compound; space group; case; theory; remark; maximum zone-center phonon frequency (no LO-TO splitting) [1/cm]; measured
Mg3Zn2S5; I4/mmm; -; r2SCAN; without LO-TO splitting; 335; -
Ga₃Ta₂Hf₃; P6₃/mcm, no. 193; -; PET-OMat-S (machine-learned potential); without LO-TO splitting; 238; -
hcp silver; P6₃/mmc, no. 194; -; PBEsol+D3(BJ); without LO-TO splitting; 199; -
ZnMgTe₂; P3m1, no. 156; -; PET-OMat-S+D3(BJ) (machine-learned potential); without LO-TO splitting; 270; -
rock-salt InN; Fm-3m; at 3 GPa; TPSS; without LO-TO splitting; 305; InN (F-43m): highest zone-centre phonon 457 cm⁻¹ (film, Raman scattering)
CdHgTe2; P3m1; at 2 GPa; LDA; without LO-TO splitting; 162; -
InBN2; P-4m2; -; PET-OMat-S+D3(BJ) (machine-learned potential); without LO-TO splitting; 884; -
TaSTe; R3m; on the lattice of MoSTe; PBE+D3(BJ); without LO-TO splitting; 358; -
Mo₂Nb; I4/mmm, no. 139; -; PBE; without LO-TO splitting; 256; -
Ti₂CO₂; I4̄m2, no. 119; 8 GPa; PBE; without LO-TO splitting; 729; -
NbCrS₄; P6̄m2, no. 187; -; rVV10; "doubtful; without LO-TO splitting"; 438; -
GeSiO₄; Cmmm, no. 65; +1% uniaxial deformation along [010]; PBEsol; without LO-TO splitting; 860; -
ReTiNb₂; P2/m, no. 10; (001) in-plane biaxial strain of -1.2%; PBEsol; without LO-TO splitting; 257; -
4H-germanium; -; -; CHGNet 0.3.0 (machine-learned potential); without LO-TO splitting; 185; Ge (diamond type, Fd-3m): highest zone-centre phonon 301 cm⁻¹ (Raman scattering)
zinc oxide (ZnO); P4₂/mnm, no. 136; +1% uniaxial deformation along [001]; SevenNet-l3i5 (machine-learned potential); without LO-TO splitting; 536; unstrained ZnO (P63mc): highest zone-centre phonon 551.7 cm⁻¹ (single crystal, 10 K, inelastic neutron scattering)
Zn₆AuNi₅; Pmmm, no. 47; -; PET-OMat-S (machine-learned potential); without LO-TO splitting; 239; -
TiSiC₂; P3m1, no. 156; (112̄0) in-plane biaxial strain of -0.8%; PBEsol; without LO-TO splitting; 726; -
Zn₂CaN₂; P3̄m1, no. 164; at the lattice parameters of SrZn₂N₂; PET-OMAD-S (machine-learned potential); without LO-TO splitting; 387; -
VTaO4; P21; -; MACE-MPA-0 (machine-learned potential); without LO-TO splitting; 752; -
Al2NP; P3m1; -; MACE-MPA-0 (machine-learned potential); without LO-TO splitting; 642; -
magnesium silicon nitride (MgSiN₂); R3m, no. 160; -; SevenNet-0 (machine-learned potential); without LO-TO splitting; 1069; MgSiN2 (wurtzite-derived orthorhombic, Pna21): highest zone-centre phonon 1026 cm⁻¹ (powder, Raman)
GaInN₂; R3̄m, no. 166; -; r2SCAN; without LO-TO splitting; 593; -
GaInSb₂; P3m1, no. 156; (0001) in-plane biaxial strain of -3%; PET-OMat-S (machine-learned potential); without LO-TO splitting; 200; -
Ti₇HfSi₈; Pmmm, no. 47; -; PET-MAD-S 1.6 (machine-learned potential); without LO-TO splitting; 393; -
Hg₃Mg₂Se₅; Imm2, no. 44; -; RPBE; without LO-TO splitting; 278; -
AlInSb₂; P4̄m2, no. 115; -; PBEsol; without LO-TO splitting; 308; -
PdNi; Pm3̄m, no. 221; -; MEAM (force field); without LO-TO splitting; 274; -
rock-salt titanium nitride; Fm3̄m, no. 225; -; PBE+D2; without LO-TO splitting; 508; -
monoclinic indium monoselenide; -; (001) in-plane biaxial strain of +3.6%; PET-MAD-S 1.6+D3(BJ) (machine-learned potential); without LO-TO splitting; 211; unstrained InSe (γ (3R), R3m): highest zone-centre phonon 225 cm⁻¹ (single crystal, A1 nonpolar mode, Raman scattering)
2H-SiC; P63mc; -0.5% uniaxial strain along [11-20]; EDIP (force field); without LO-TO splitting; 1096; unstrained SiC (3C (zinc blende), F-43m): highest zone-centre phonon 797.5 cm⁻¹ (292 K, FTIR reflectance)
In₄TeSeS₂; Pm, no. 6; -; PBEsol; without LO-TO splitting; 288; -
Ni₆PtPdSi₈; Pm, no. 6; -; MACE-MPA-0 (machine-learned potential); without LO-TO splitting; 388; -